Computed values

Calculations on the (10-11) facet of SrYAsS [#160] with r2SCAN meta-GGA (remark: may be polar) yield a specific surface energy of 1.02 J/m². With r2SCAN meta-GGA, we obtain for Ni2Be4C [I4/mmm] a mean atomic volume of 8.2 Å^3/atom. Calculations on La3Bi [Pm-3m] with DFT (PBE) yield a mean atomic volume of 32.8 Å^3/atom. With RPBE, we obtain for Zr2RePd [#225] (compare: structure) a GGA-RPBE atomic volume of 18.66 Å^3/atom and an E_form (GGA-RPBE) of -0.447 eV per atom. With r2SCAN meta-GGA, we obtain for neodymium dioxymonocyanamide [#164] (remark: 4f levels left out) a calculated Eg^dir of 4.15 eV. With r2SCAN meta-GGA, we obtain for zirconium diphosphate [#58] a net magnetization of 0.00 μB/atom. Calculations on AcIrGaSn2 [#63] with r2SCAN meta-GGA yield a net magnetization of 0.00 μB/atom. With r2SCAN+rVV10, we obtain for Cs2BiCuBr6 [Fm-3m] a mean atomic volume of 32.9 Å^3/atom. Calculations on PtB [P63/mmc] with r2SCAN+rVV10 yield a net magnetization of 0.00 μB/atom. With r2SCAN meta-GGA, we obtain for the (01-15) facet of LuAlCO [#166] a specific surface energy of 1.57 J/m². Calculations on orthorhombic silver aluminum oxide with r2SCAN+rVV10 yield a maximum eigenvalue of the hole effective-mass tensor of 6.69 m0, an energy separation to the next band at the valence band maximum of 0.00 eV, a minimum CB to CB+1 separation ΔE_min around the CBM of 3.34 eV, a smallest separation ΔE_min to the next band for near-edge hole states of 0.00 eV, an energy separation between the CBM and the opposite-spin conduction band edge of 0.00 eV and an energy separation between the VBM and the opposite-spin valence band edge of 0.00 eV. With r2SCAN meta-GGA, we obtain for BaAg2ZrTe4 [#121] a mean atomic volume of 34.7 Å^3/atom. Calculations on ordered Hf0.5Ti0.5N [#166] with r2SCAN meta-GGA yield a net magnetization of 0.00 μB/atom. Calculations on strontium hydride bromide [#129] with r2SCAN meta-GGA yield a mean atomic volume of 21.8 Å^3/atom. Experiment gives it a volume of 21.99 Å³/atom (diffraction). Calculations on BaAuSi [#198] with r2SCAN meta-GGA yield a surface energy γ of the lowest-energy face in its most stable termination of 0.68 J/m². With DD-r2SCANH with spin-orbit coupling, we obtain for InGeTaO6 [P312] a DD-r2SCANH minimum direct gap minus fundamental gap of 0.07 eV. With the learned potential PET-MAD (on structures that it relaxed and DFT didn't), we obtain for Be4B6O12Te [#217] (ion: Cu, by: interstitial) a migration energy of interstitial copper from a machine-learned potential of 2.02 eV and a 3D migration barrier of interstitial Cu (machine-learning potential) of 2.02 eV. Calculations on SiC (polytype 4H, dopant Al, dopant concentration 10^19.65/cm³, growth temp. 1750 °C, anion share 0.8) with VASP (PBEsol) yield a log₁₀(p/cm⁻³) of 18.92, a log₁₀ of the concentration of compensating charges in cm⁻³ of 14.78 and a solute supersaturation Δμ of -0.500 eV. Calculations on the (0 0 1) facet of LiSrHfPd [#129] with RPBE yield a ΔE_N (RPBE) of -0.94 eV. With HSE06 hybrid DFT, we obtain for AgAl5Se8 [#216] a calculated Eg^dir of 1.43 eV. Calculations on LaRuGa [#129] with r2SCAN meta-GGA yield a calculated electronic band gap of 0.00 eV. Calculations on the (100) surface of NiPtGe [Pnma] (no spin) with r2SCAN meta-GGA yield a specific surface energy of 1.39 J/m². Calculations on CuI [Fm-3m] with r2SCAN+D4 yield a net magnetization of 0.00 μB/atom. Calculations on 40 µm of 4H-GaN, doped to 2e15 cm⁻³ with VASP (mBJ) yield a BV of 7060 V and an electric field at αn = 10⁴ cm⁻¹ of 4.25 MV/cm. Calculations on NaTlMg2Cl6 [#162] with PBE0 yield a PBE0 band gap of 6.43 eV. Calculations on TMSOMe at 350 °C with B3LYP-D3(BJ) energies with OrbMol vibrations in transition-state theory and a hole-coating simulation yield a log10 of the fractional coverage θ on the less reactive surface of -1.91. With our DFT code (PBE), we obtain for the ZrN/1.8 nm HfO2/0.7 nm SiO2 gate stack (cap plane: 2 Sc, O-plane vacancies: 3, contact-plane vacancies: 4) a Vth of 0.502 V, a decimal logarithm of the gate-oxide leakage current density of -4.95 A/cm², an effective work function of 4.71 eV and an ideal work of adhesion of 6.81 J/m². Calculations on the F–Si–O–Si(O)–H dimer structure under −1% strain with Quantum ESPRESSO (PBE, equivalent core) yield a core-level shift (CLS) of O 1s of -0.31 eV and a 2p core-level shift (CLS) of the left silicon atom of 2.07 eV. With r2SCAN meta-GGA, we obtain for thallium(I) tetrafluoroborate [#62] an electronic dielectric permittivity εel (r2SCAN meta-GGA) of 2.36. Calculations on Be3Al2Si6O18 beryl with r2SCAN meta-GGA yield a mean atomic volume of 11.7 Å^3/atom. Experimentally, Be3Al2Si6O18 (P6/mcc) has a volume of 11.64 Å³/atom (diffraction). With HSE06 hybrid DFT, we obtain for zinc thioaluminate [#4] a calculated Eg^dir of 3.87 eV. Calculations on CsCu2Cl3 [#63] with r2SCAN meta-GGA yield a mean atomic volume of 26.5 Å^3/atom. When it is measured, the volume is 26.32 Å³/atom (diffraction).